crystal, space group, system, functional, remark, result, expt.
CoF2 (cobaltous fluoride), P4_2/mnm, -, PBEsol, -, volume 11.4 Å³ per atom, volume = 11.69 Å³/atom (diffraction)
SnPbSe2, -, atomically thin sheet, r2SCAN, -, electron affinity 3.09 eV, -
alpha-Bi2Pd, -, -, PBEsol, -, density of states within about 0.2 eV of the Fermi level 0.365 states/eV per atom, -
Fe3Al (triiron aluminide), Fm-3m, -, PBE, -, volume 11.9 Å³ per atom, -
PbSiC2, P-4m2, -, PBEsol, -, lattice constant a 3.359 Å; lattice constant c 4.852 Å; density 7.864 g/cm³; mean distance to the nearest neighbour 2.007 Å; mean distance from C to its 4 nearest neighbours 2.083 Å, -
Al3N2As, Imm2, "neutral As antisite on the N site (As_N), supercell of 30 atoms", PBE+D3, -, density of states within about 0.4 eV of the Fermi level 0.132 states/eV per atom, -
orthorhombic nickel monogermanide, -, "(0 0 1) slab, slab thickness = 11.5 Å", r2SCAN, -, density of states within about 0.2 eV of the Fermi level 0.425 states/eV per atom, -
In2NAs, R3m, "Cd-for-In substitution (Cd_In) (3-fold site), doped with 25% cadmium, biaxially strained by -2% in the ordered crystal's own (0001) plane", PBE, -, lattice constant a 3.847 Å; lattice constant c 20.67 Å; mean distance from the doped site to its 3 nearest neighbours 2.288 Å; change in volume per atom 1.982 %, -
B1 cadmium monoxide, -, "(0 0 1) slab, slab thickness = 21.2 Å", PBE+D3(BJ), -, calculated band gap 0.00 eV, bulk CdO (Fm-3m): optical gap = 2.2 eV
YBi2SbS6, Cm, "atomically thin sheet, 1L", PET-OMAD-S+D3(BJ) (machine-learned potential), -, energy of formation -0.81 eV per atom, -
LaCo2Ge, R-3m, "(11-20) slab, slab thickness = 8.1 Å", LDA, -, mean distance to the nearest neighbour 2.395 Å; distance between the film's outermost nuclei 6.460 Å; shortest distance between two atoms 2.307 Å, -
SnGeSe2, Pmc2_1, "atomically thin sheet, N = 3 layers", rev-vdW-DF2, doubtful, ionization potential 4.95 eV, -
CsRbAgSbCl6, F-43m, -, LDA, -, energy of formation -1.46 eV per atom, -
Nb2WMo2, C2/m, "(1 1 0) slab, slab thickness = 12.7 Å", PBE, doubtful: it includes the strain energy of another functional's geometry, surface energy 2.83 J/m², -
BaLaAl2Si2, P6/mmm, "neutral Al vacancy, 36-atom cell, from the pure elements", PBEsol, -, defect formation energy 1.64 eV, -
ZrSiC2, P6_3mc, "N-for-C substitution (N_C) (3-fold site), 25% N doping", PBEsol, -, calculated widest gap near the Fermi level 0.379 eV; calculated gap between filled and empty levels 0.000 eV, -
CuZn2As2O8, P-1, "(0 0 1) slab, slab thickness = 12.6 Å", r2SCAN, -, mean distance to the nearest neighbour 1.745 Å; distance between the film's outermost nuclei 11.04 Å; shortest distance between two atoms 1.665 Å, -
LiCr3O8, Pnnm, "Be-for-Li substitution (Be_Li), 1 out of 4", HSE03, not the ground state, calculated widest gap near the Fermi level 1.446 eV; calculated gap between filled and empty levels 0.031 eV; net spin moment of the cell 13 μB; largest spin moment on one atom 2.380 μB, -
Ga2AlN3, P6_3mc, "neutral missing Ga atom (v_Ga) (site 2 of 2), supercell of 36 atoms", PBE, -, net spin moment of the cell 3 μB; largest spin moment on one atom 0.503 μB, -
In3Ga3Se4Te2, Cm, "atomically thin sheet, N = 2 layers", PBE+D3(BJ), -, cleavage energy 0.33 J/m², -
zincblende indium monophosphide, -, "(1 1 0) slab, slab thickness = 12.6 Å", revPBE, doubtful: it includes the strain energy of another functional's geometry, surface energy 0.50 J/m², "surface energy = 0.86 J/m² (single crystal, (110) face, indentation bend fracture)"
orthorhombic barium difluoride, Pnma, "(0 0 1) slab, slab thickness = 16.0 Å", PBE, -, calculated band gap 5.86 eV, "bulk BaF2 (cubic fluorite, Fm-3m): band gap = 11.0 eV"
CuO, P63mc, "(10-10) surface, 8.0 Å film", MACE-MPA-0 (machine-learned potential), -, surface energy 0.49 J/m², -
CoFe, Imma, "(0 0 1) slab, slab thickness = 15.9 Å", LDA, doubtful: it includes the strain energy of another functional's geometry, surface energy 3.10 J/m², -